DFT results

We ran DFT (PBEsol) on NaSbSn [R3m] and found that its bulk modulus is 25 GPa.
We ran DFT (PBEsol) on IrNi₅ [Cmmm] ((010) in-plane biaxial strain of -2.25%, no out-of-plane cell relaxation) (remark: doubtful: two programs disagree under PBEsol) and found that its net magnetic moment is 0.38 μB/atom.
We ran DFT (r2SCAN) on GeN₃Sr₃ [R-3] and found that its volume is 18.9 Å³/atom.
When AgInO₈Te₂ [C2/m] is calculated with mBEEF, the formation energy is -1.06 eV/atom.
When Cu₄PdY [R3m] is calculated with DFT (PBEsol), the formation energy is -0.30 eV/atom.
We ran DFT (r2SCAN) on Ba₂CoSi [R3m] and found that its formation energy is -0.12 eV/atom.
We ran PET-OMAD-S (machine-learned potential) on S₃Se₂Sn₄Sr [Immm] (remark: without LO-TO splitting) and found that its highest zone-center phonon frequency is 226 cm-1.
We ran PET-OMAD-S (machine-learned potential) on CaIr₂Zr₂ [I4/mmm] ((001) in-plane biaxial strain of +1.5%) (remark: without LO-TO splitting) and found that its highest zone-center phonon frequency is 237 cm-1.
When AlAs₄Ga₃ [P3m1] is calculated with DFT (r2SCAN) (remark: without LO-TO splitting), the highest zone-center phonon frequency is 372 cm-1.
When Mn₃S₂Te₂Zn [Pm] (sheared by +3.6% between the [001] and [010] axes) is calculated with revPBE0, the net magnetic moment is 0.00 μB/atom.
We ran vdW-DF3-opt1 on SiC (carborundum) [Imm2] ((001) in-plane biaxial strain of +3%) and found that its calculated band gap is 0.27 eV. As measured, unstrained SiC (8-layer polytype, P63mc) has a band gap of 2.8 eV (optical).
We ran DFT (r2SCAN) on AlMo₃Ni₂ [P3m1] (remark: without LO-TO splitting) and found that its highest zone-center phonon frequency is 370 cm-1.
When BrISr [P4/nmm] is calculated with DFT (PBEsol), the formation energy is -2.09 eV/atom.
We ran SCAN+rVV10 on KSe₂Sm [R-3m] (at 1.5 gigapascals) and found that its volume is 28.8 Å³/atom.
We ran HSE06+D3(BJ) on Mo₂S₂SeTe [Cm] ((100) in-plane biaxial strain of +1%) and found that its calculated smallest direct gap is 1.740 eV, its energy relative to the unstrained cell is 3.023 meV/atom and its mean in-plane stress, positive in tension is 2.559 GPa.
When InPS4 [I-4] (+1% uniaxial strain along [001]) is calculated with PBEsol on HSE06 bands + spin-orbit coupling, the electron mobility at 300 K (mean over directions) is 58.45 cm²/(V s), the electron mobility at 300 K (along the stress) is 48.50 cm²/(V s), the electron mobility at 300 K (across the stress, on average) is 63.43 cm²/(V s), the hole mobility at 300 K (mean over directions) is 19.45 cm²/(V s), the hole mobility at 300 K (along the stress) is 22.48 cm²/(V s) and the hole mobility at 300 K (across the stress, on average) is 17.93 cm²/(V s).
When AgBaGaGe₂ [I-4m2] is calculated with PET-MAD-S 1.6 (machine-learned potential), the elastic constant C44 is 34.17 GPa, the Poisson's ratio (Hill average) is 0.299, the longitudinal speed of sound in a polycrystal is 3.633 km/s, the transverse speed of sound in a polycrystal is 1.944 km/s and the elastic Debye temperature is 228.0 K.
When LaNiO2 [P4/mmm] is calculated with PET-OMat-S (machine-learned potential), the volume is 13.4 Å³/atom.
We ran WC on ScAlN2 [P3m1] (-2.4% biaxial strain in the (0001) plane) and found that its calculated smallest direct gap is 2.881 eV.
We ran HISS on Ga₃InP₄ [R3m] and found that its calculated band gap is 2.29 eV.
We ran DFT (PBEsol) on Ca2PtAu3 [R-3m] and found that its density of states within about 0.2 eV of the Fermi level is 0.445 states/eV per atom, its shear modulus (Hill average) is 42.30 GPa, its Young's modulus (Hill average) is 112.6 GPa, its elastic constant C11 is 166.2 GPa, its elastic constant C12 is 88.11 GPa and its elastic constant C13 is 74.34 GPa.
When Au₂BiGe₂Sb [Pm] (+1% axial strain along [001] at fixed cross-section) is calculated with DFT (r2SCAN) (remark: without LO-TO splitting), the highest zone-center phonon frequency is 145 cm-1.
We ran DFT (r2SCAN) on Fe₅W₃ [R32] and found that its formation energy is 0.24 eV/atom.
When Mo5W [Cmmm] is calculated with EAM (force field), the highest zone-centre vibration of the computed cell is 268.8 cm⁻¹.